AuCu3-type LaBi3: theory against experiment

Lattice constant a. Calculations give 4.939 Å with GGA-PBEsol, 5.008 Å with r2SCAN meta-GGA and 5.025 Å with GGA-PBE. In the lab it is 4.99 Å.